Computed values

crystal, space group, system, method, remark, result, experiment
Sn₂SbSe₂I₃, Cmc2₁, -, DFT-HSE06, -, calculated Eg^dir 1.39 eV, -
Cu₃Ru₄O₁₂, P-1, -, DFT-r2SCAN, the magnetic order is undecided, total magnetic moment per atom 0.0 μ_B/atom, -
Ta2RhIrSn2, P-4m2, -, r²SCAN+rVV10, -, density 12.72 g/cm3; ΔE vs. competing phases -1 meV per atom; energy of cohesion 6.74 eV per atom, -
BeH3BO4, P1, -, r²SCAN+rVV10, -, density 2.46 g/cm3; ΔE vs. competing phases 93 meV per atom; energy of cohesion 5.04 eV per atom, -
LaVO₄, I4₁/a, -, DFT-PBE, -, calculated Eg^dir 3.15 eV, -
Ba₂ZnSb₂, Ibam, -, DFT-PBE, -, density 5.32 g/cm3; ΔE vs. competing phases -57 meV per atom; energy of cohesion 2.95 eV per atom, -
Co3Ga, Fm-3m, -, DFT-r2SCAN, -, density 8.96 g/cm3; energy of cohesion 4.34 eV per atom; density of states at the Fermi energy 0.759 per eV per atom, -
ZnIn₂S₄, P-3m1, -, r²SCAN+rVV10, -, cell volume per atom 23 A^3/atom, ZnIn2S4 (R3m): volume 22.65 Å³/atom (diffraction)
NiOsAl2, Fm-3m, -, DFT-r2SCAN, -, formation energy -0.6 eV per atom, -
Tl₃SrInTe₃, Fmm2, -, r²SCAN+rVV10, -, density 7.60 g/cm3; energy of cohesion 3.13 eV per atom, -
beta-Pt₂Si, -, -, DFT-PBE, -, G 29.5 GPa; modulus of elasticity in tension 84 GPa, -
GdMg₃N₃, P6₃/mmc, -, DFT-r2SCAN, -, total magnetic moment per atom 1.0 μ_B/atom, -
EuH2B2O3, P31m, -, DFT-r2SCAN, -, calculated Eg^dir 1.58 eV, -
SrCrF₆, R-3, -, DFT-r2SCAN, -, maximum local moment m_max 1.61 μB; saturation magnetization 0.24 T; energetic preference for ferromagnetism over the lowest-lying alternative ordering 1 meV per magnetic atom, -
Li₈N₂Te, I4₁md, -, DFT-r2SCAN, -, formation energy -0.6 eV per atom, -
Be₁₁C₄N₂, C2/m, -, "diffusion Monte Carlo on cohesion (with LDA's fixed nodes, against r²SCAN+rVV10)", -, ΔE_coh (DMC − DFT) -0.36 eV per atom, -
Li2GeVO5, P4/nmm, -, DFT-r2SCAN, -, maximum local moment m_max 0.70 μB; saturation magnetization 0.12 T; energetic preference for ferromagnetism over the lowest-lying alternative ordering 0.0 meV per magnetic atom, -
WAlB, Cmcm, -, DFT-PBE, -, cell volume per atom 12 A^3/atom, -
B2O3, Ccc2, -, DFT-r2SCAN, -, density 2.04 g/cm3; ΔE vs. competing phases 45 meV per atom; energy of cohesion 6.68 eV per atom, "B2O3 (amorphous, vitreous): density 1.8766 g/cm³ (273 K); B2O3 (phase not stated): cohesive energy 3145.7 kJ/mol, or 6.5206 eV per atom (298 K, enthalpy of atomisation at 298.15 K)"
La₃Pd₂Au₂Zn₄, Immm, -, DFT-r2SCAN, -, density 9.19 g/cm3; ΔE vs. competing phases -5 meV per atom; energy of cohesion 3.69 eV per atom; density of states at the Fermi energy 0.58 per eV per atom, -
CaYbS2, P4/mmm, -, DFT-r2SCAN, -, total magnetic moment per atom 0.0 μ_B/atom, -
BaAlGeH, P3m1, -, r²SCAN with spin-orbit coupling, -, electronic band gap Eg at the r²SCAN+SOC level 0.97 eV, -
Rb3Cu2Ti2Cl13, Pmm2, "gap: HSE06, wavelength: 589, thickness: 500", r²SCAN+rVV10, -, calculated Kane parameter Ep for the transition across the lowest direct bandgap 0.01 eV, -
Cs₂HfF₆, P-3m1, -, an optimally tuned hybrid (PBE-based), -, tuned amount of Fock exchange in the short range 42.5 %; Wannier spread Ω of the orbital used for tuning 1.51 Å², -